Simulation summary

MgGe28MoTe6Se24 (P1) by r2SCAN => atomic volume 24.7 Å³ per atom
CeNi3 (R-3m) by r2SCAN+rVV10 => atomic volume 14.0 Å³ per atom; vs measured: CeNi3 (P63/mmc): volume 14.67 Å³/atom (diffraction)
NiPt4Te4 (P2/m) by r2SCAN => atomic volume 21.0 Å³ per atom
MnTi3O6 (R-3) by r2SCAN => atomic volume 10.6 Å³ per atom
Zn2InSbTe2 (Imm2) by r2SCAN+rVV10 => atomic volume 30.4 Å³ per atom
NiAs-type MgPo (P63/mmc) by r2SCAN+rVV10 => atomic volume 28.5 Å³ per atom
Tb6ScMg22 (R3m) by r2SCAN => atomic volume 25.0 Å³ per atom
BeP2 (C2/c) by r2SCAN => atomic volume 15.8 Å³ per atom
In3AsTe3 (Cm) by r2SCANh => atomic volume 34.2 Å³ per atom
Sr2CoMoO6 (I4/m) by r2SCAN => atomic volume 12.2 Å³ per atom
NiPt3Si4 (Pmn21) by r2SCAN => atomic volume 14.4 Å³ per atom
Sc2GeO5 (Cmcm) by r2SCAN => atomic volume 12.1 Å³ per atom; vs measured: Sc2GeO5 (C2/c): volume 12.69 Å³/atom (diffraction)